Calculated properties

With DFT-LDA, we obtain for Au2CuClBr2 (space group P3m1, #156) (remark: doubtful) a density of states within about 0.2 eV of the Fermi level of 0.309 states/eV per atom. Calculations on TiTaAlC (space group P-3m1, #164) with DFT (PBEsol) yield a density of states within about 0.2 eV of the Fermi level of 0.273 states/eV per atom. With DFT-LDA, we obtain for RuWO5 (space group I4mm, #107) (using the SnWO5 cell parameters) a density of states within about 0.2 eV of the Fermi level of 0.419 states/eV per atom, a spin polarisation near the Fermi level of -29.59 % and a largest spin moment on one atom of 2.013 μB. Calculations on SrHg2SnO5 (space group P3m1) with revPBE+D3(BJ) (remark: doubtful) yield a density of states within about 0.2 eV of the Fermi level of 0.156 states/eV per atom. Calculations on ordered Hf0.5Zr0.5Si (space group P21/m, #11) (biaxial ε_∥ = +0.5%, (001) plane) with WC yield a density of states within about 0.2 eV of the Fermi level of 0.236 states/eV per atom, an energy relative to the unstrained cell of 0.764 meV/atom and a mean in-plane stress, positive in tension of 1.430 GPa. With PBE+SOC, we obtain for ZrNb5 (space group P2/m, #10) (uniaxial [010] strain of +1.5%) a density of states within about 0.2 eV of the Fermi level of 1.515 states/eV per atom. Calculations on TaNb3VN5 (space group R3m, #160) with WC yield a density of states within about 0.2 eV of the Fermi level of 0.555 states/eV per atom. Calculations on CoB (space group Pnma, #62) (biaxial ε_∥ = -1.5%, (001) plane) with DFT (PBEsol) (remark: doubtful) yield a density of states within about 0.2 eV of the Fermi level of 0.144 states/eV per atom. Calculations on a 2D form of ordered ReSeS0.5Te0.5 with DFT (PBE) yield a density of states within about 0.2 eV of the Fermi level of 0.254 states/eV per atom. With rev-vdW-DF2, we obtain for GeSn2C3 (space group P3m1, #156) (4 GPa) a density of states within about 0.2 eV of the Fermi level of 0.251 states/eV per atom. With DFT (PBEsol), we obtain for KCuAs (space group P63/mmc, #194) (remark: doubtful) a density of states within about 0.2 eV of the Fermi level of 0.688 states/eV per atom. With DFT (PBEsol), we obtain for AuPb4 (space group Ccce, #68) (using the AuSn4 cell parameters) a density of states within about 0.2 eV of the Fermi level of 0.452 states/eV per atom. Calculations on AuGaOSe (space group Pmm2, #25) (2 GPa) with r²SCAN+D4 yield a density of states within about 0.2 eV of the Fermi level of 0.374 states/eV per atom. Calculations on NiPt (space group R-3m, #166) ([0001], [11-20] shear strain component = +3%) with DFT (PBEsol) yield a density of states within about 0.2 eV of the Fermi level of 1.434 states/eV per atom, a mean Fermi velocity of 3.387 10⁵ m/s, a spin polarisation near the Fermi level of -65.85 %, a largest spin moment on one atom of 0.757 μB, an energy relative to the unstrained cell of 3.655 meV/atom and a shear stress of 2.945 GPa. As measured, unstrained Ni0.5Pt0.5 (alloy, Fm-3m) has an ordered moment of 0.28 μB (for Ni, magnetic diffuse neutron scattering). Calculations on CuMg4P3 (space group P-6m2) (at 1 GPa) with DFT (PBEsol) yield a density of states within about 0.2 eV of the Fermi level of 0.311 states/eV per atom. With rSCAN, we obtain for Au4InP (space group F-43m) (remark: doubtful) a density of states within about 0.2 eV of the Fermi level of 0.381 states/eV per atom. With DFT (PBE), we obtain for PbCdS2 (space group P4/mmm, #123) (using the PbCdSe2 cell parameters) a density of states within about 0.2 eV of the Fermi level of 0.128 states/eV per atom. Calculations on Fe2RuPd2Ni3 (space group Pmm2) (+1.5% biaxial strain in the (010) plane) with PW91 yield a density of states within about 0.2 eV of the Fermi level of 0.957 states/eV per atom, a spin polarisation near the Fermi level of -21.79 % and a largest spin moment on one atom of 3.112 μB. With DFT (PBE), we obtain for Co5Pt2Cu (space group P3m1, #156) (biaxial ε_∥ = +0.5%, (0001) plane) a density of states within about 0.2 eV of the Fermi level of 0.880 states/eV per atom, a spin polarisation near the Fermi level of -62.18 % and a largest spin moment on one atom of 1.871 μB. With DFT-LDA, we obtain for Ba2FeNbO6 (space group P4/mmm, #123) (remark: not the ground state) a density of states within about 0.2 eV of the Fermi level of 0.268 states/eV per atom, a spin polarisation near the Fermi level of -39.96 % and a largest spin moment on one atom of 3.068 μB. Calculations on AgCu (space group P4/mmm, #123) with r2SCAN meta-GGA yield a density of states within about 0.2 eV of the Fermi level of 0.280 states/eV per atom and a mean Fermi velocity of 10.42 10⁵ m/s. With DFT (PBEsol), we obtain for Ag2NiSn (space group Pmmn, #59) (5 GPa) a density of states within about 0.2 eV of the Fermi level of 0.401 states/eV per atom. Calculations on ordered Zr0.25Hf0.75Si (space group Pmm2, #25) with DFT (PBEsol) yield a density of states within about 0.2 eV of the Fermi level of 0.458 states/eV per atom. With PBE+D3(BJ), we obtain for TaSn2S4Se2 (space group P-3m1, #164) a density of states within about 0.2 eV of the Fermi level of 0.253 states/eV per atom. With DFT (PBE), we obtain for InGaNSb (space group P3m1) a density of states within about 0.2 eV of the Fermi level of 0.203 states/eV per atom. With optB88-vdW, we obtain for tetragonal YC2 (space group I4/mmm, #139) a density of states within about 0.2 eV of the Fermi level of 0.252 states/eV per atom and a mean Fermi velocity of 9.460 10⁵ m/s. With DFT (PBEsol), we obtain for ordered W0.8Mo0.2N (space group Amm2, #38) (uniaxial [010] strain of +1%) a density of states within about 0.2 eV of the Fermi level of 0.528 states/eV per atom. Calculations on simple cubic Bi (space group Pm-3m, #221) with r²SCAN+rVV10 yield a density of states within about 0.2 eV of the Fermi level of 0.541 states/eV per atom. With TPSS, we obtain for NbAg (space group Cmmm) (on the lattice of MoAg) a density of states within about 0.2 eV of the Fermi level of 0.811 states/eV per atom and a mean Fermi velocity of 5.905 10⁵ m/s. Calculations on TaMoRu3Co3 (space group P4mm, #99) with r2SCAN meta-GGA yield a density of states within about 0.2 eV of the Fermi level of 0.777 states/eV per atom. With DFT (PBE), we obtain for Cu2SnMoTe6 (space group R3, #146) a density of states within about 0.2 eV of the Fermi level of 0.565 states/eV per atom. Calculations on ordered W0.5Mo0.5PAs (space group Cm, #8) ((100)-plane biaxial strain: +2%, cell clamped out of plane) with r2SCAN meta-GGA yield a density of states within about 0.2 eV of the Fermi level of 0.183 states/eV per atom, an energy relative to the unstrained cell of 14.93 meV/atom and a mean in-plane stress, positive in tension of 7.335 GPa.